DFT results

chalcopyrite CdSiAs2 [I-42d, no. 122] by r2SCAN -> average volume per atom 24 Å^3/atom
FeB [P-6m2, no. 187] by r2SCAN -> average volume per atom 8 Å^3/atom [expt.: FeB (Pnma): volume = 8.23 Å³/atom (300 K, diffraction)]
Ti3STe5 [P3m1, no. 156], under biaxial strain of +2% in the (0001) plane by r2SCAN+D3(BJ) -> average volume per atom 26 Å^3/atom
GeCl3F3Si [C2/m, no. 12] by rVV10 -> average volume per atom 23 Å^3/atom
GaBi3Se2Te4 [Imm2, no. 44] by r2SCAN -> average volume per atom 31 Å^3/atom
ordered ScTe0.5Se0.5 [P1, no. 1] by PBEsol -> average volume per atom 22 Å^3/atom
BiPOS2 [P4/nmm, no. 129], at 3 GPa by SevenNet-0+D3(BJ) (machine-learned potential) -> average volume per atom 18 Å^3/atom
ZrNiPdSi2 [I-4m2, no. 119] by r2SCAN+rVV10 -> average volume per atom 15 Å^3/atom
MgGeN2 [R-3m, no. 166], uniaxial strain ∥ [1-100]: +1% by WC -> average volume per atom 10 Å^3/atom
IrMn3Ag2 [Pm, no. 6], under biaxial strain of -3% in the (001) plane by HSE06 (remark: doubtful) -> average volume per atom 16 Å^3/atom
GeH4 [I-43m, no. 217] by r2SCAN+D3(BJ) (remark: doubtful: two programs disagree under rev-vdW-DF2) -> average volume per atom 14 Å^3/atom
BaSrHgPb [F-43m, no. 216] by BEEF-vdW -> average volume per atom 38 Å^3/atom
ordered Ga0.25Al0.75As0.25Sb0.75 [P3m1, no. 156] by SCAN -> average volume per atom 28 Å^3/atom
rocksalt LaN by MS2 -> average volume per atom 18 Å^3/atom [expt.: volume = 18.50 Å³/atom (diffraction)]
K3AsP2 [C2/c, no. 15], uniaxial strain ∥ [100]: +0.8% by PBEsol -> average volume per atom 32 Å^3/atom
MgHg2S3 [Cm] by PBEsol (remark: doubtful: it relaxed to a cell whose proportions differ from the given one's by over 8%) -> average volume per atom 24 Å^3/atom